DFT results

1. CeNi5 (space group P6/mmm), 12 GPa, starting space group Cccm (No. 66): PBEsol volume 12 Å³ per atom; vs experiment: CeNi5 (P6/mmm) at ambient pressure: volume = 13.72 Å³/atom (diffraction)
2. Lu2ScZn9 (space group P-3m1): PET-OMAD-S (machine-learned potential) elastic constant C44 31.42 GPa, Poisson's ratio (Hill average) 0.310, longitudinal speed of sound in a polycrystal 3.922 km/s, transverse speed of sound in a polycrystal 2.060 km/s, elastic Debye temperature 266.0 K
3. Hg2BiCl (space group R3m): PBEsol density of states within about 0.2 eV of the Fermi level 0.203 states/eV per atom
4. GeSi3O8 (space group Cmmm), ε_biax = -1.5% in the (001) plane: GLLB-SC hole mass (harmonic mean over directions) 1.581 m_e
5. Nb2V2WMo (space group C2/m): PBE density of states within about 0.2 eV of the Fermi level 0.500 states/eV per atom, shear modulus (Hill average) 77.47 GPa, Young's modulus (Hill average) 207.1 GPa
6. Mg2AuAg (space group Fm-3m), ε_biax = -3% in the (111) plane: PET-OMAD-S (machine-learned potential) energy relative to the unstrained cell 17.62 meV/atom, mean in-plane stress, positive in tension -5.669 GPa
7. Na3Li3Cl4I2 (space group P2/m), -1.5% biaxial strain in the (100) plane: PET-MAD-S 1.6+D3(BJ) (machine-learned potential) volume 22 Å³ per atom
8. Pb2ZrRuO6 (space group Fm-3m): r²SCAN volume 13 Å³ per atom
9. CdZnSSe (space group Cm), ε_biax = -1.5% in the (010) plane: PBE volume 24 Å³ per atom
10. SnGe9Si6 (space group P3m1), under uniaxial strain of -0.5% in the [0001] direction: PBE volume 23 Å³ per atom
11. ZnWO4 (space group P2/c), under uniaxial strain of -1.5% in the [100] direction: HSE06@PBE calculated band gap 4.7 eV
12. CuInSe2 (space group P3m1): vdW-DF-cx lowest optical phonon at the zone centre (negative if imaginary) 33.96 cm⁻¹
13. Na5InS4 (space group P21/m): PBEsol lattice constant a 6.700 Å, lattice constant b 8.755 Å, lattice constant c 7.807 Å, density 2.597 g/cm³, mean distance to the nearest neighbour 2.620 Å, β of the conventional cell 91.07 °
14. TiTa (space group Cmmm), +1% biaxial (010) strain at constant perpendicular cell length: LDA density of states at the Fermi level 1.896 states/eV per atom, mean Fermi velocity 3.384 10⁵ m/s
15. Zn2TeSe (space group P-4m2), ε_biax = +0.5% in the (100) plane: PBE volume 27 Å³ per atom
16. ZrTi6N7 (space group R-3m), under 20 GPa pressure: PBE lattice constant a 2.976 Å, lattice constant c 51.10 Å, density 6.057 g/cm³, mean distance to the nearest neighbour 2.094 Å, shortest distance from N to its first shell of neighbours 2.075 Å, longest distance from N to its first shell of neighbours 2.216 Å
17. PbGe9 (space group Imm2): LDA formation energy 0.1 eV per atom
18. ScNi2 (space group Fd-3m), +1% biaxial strain in the (001) plane: PBEsol calculated band gap 0.0 eV
19. InGaP2 (space group P3m1), +1.6% biaxial strain in the (0001) plane: GFN1-xTB (tight binding) lowest optical phonon at the zone centre (negative if imaginary) 55.80 cm⁻¹
20. MnNbPSb (space group P3m1), under 2 GPa pressure: PBEsol magnetic moment 0.5 μB per atom
21. Ca2SnPCl3 (space group P4/mmm): r²SCAN calculated band gap 0.0 eV
22. Sr2TiNbO6 (space group P4/mmm): PBE bulk modulus 171 GPa
23. Ga3Al3P5As (space group Pmm2), uniaxial strain ∥ [100]: +1%, transverse dimensions constant: HSE06@PBE calculated smallest direct gap 2.246 eV
24. wurtzite ZnS (space group P63mc), ε_biax = +1.5% in the (10-10) plane: Stillinger-Weber (force field) volume 20 Å³ per atom; vs experiment: unstrained ZnS (P63mc): volume = 19.81 Å³/atom (diffraction)